DFT results

With r²SCAN, we obtain for AuAl in Pm-3m a cell volume per atom of 16.1 Å³ per atom.
With r²SCAN+D4, we obtain for Mg3H4O5 in P-3m1 a cell volume per atom of 8.1 Å³ per atom.
Calculations on InNi6As in P4/mmm, #123 ((001) plane strained biaxially by -1.5%) with MACE-MPA-0 (machine-learned potential) yield a cell volume per atom of 12.1 Å³ per atom.
Calculations on orthorhombic NiSi in Pnma, #62 (at a pressure of 3 GPa) with r²SCAN yield a cell volume per atom of 11.7 Å³ per atom. Experiment gives NiSi (Pnma) at ambient pressure a volume of 12.15 Å³/atom (diffraction).